Computed values

At the PBE0 level, GaPtTiLi [No. 216] shows a calculated band gap of 2.39 eV.
According to r2SCAN+D3(BJ), Cu4Zn5 [No. 139] has a calculated band gap of 0.00 eV.
Measurements on unstrained Sn2Ru (I4/mcm) find a volume of 19.37 Å³/atom (diffraction). According to HISS, Sn2Ru [No. 140] (+1% isotropic strain within the (110) plane) has a volume of 19.2 Å³/atom.
At the HSE06 hybrid DFT level, MoHfSi2C4 [No. 156] (-2% isotropic strain within the (0001) plane) shows a volume of 11.9 Å³/atom.
As measured, Pd3Si (Pnma) has a density of 10.118 g/cm³ (X-ray). At the r2SCAN meta-GGA level, Pd3Si [No. 221] shows a density of 10.18 g/cm³, a mean distance to the nearest neighbour of 2.716 Å, a lattice constant a of 3.841 Å and a mean distance from the Pd site to its 12 nearest neighbours of 2.716 Å.
According to DFT (PBEsol), BiNaSeTe [No. 160] (remark: without LO-TO splitting) has a highest zone-center phonon of 155 cm-1.
According to rev-vdW-DF2, HfZr3Br8 [R3m] has a calculated band gap of 0.62 eV.
At the SOGGA level, Hf3MoC4 [Cmmm] shows a density of states within about 0.2 eV of the Fermi level of 0.358 states/eV per atom.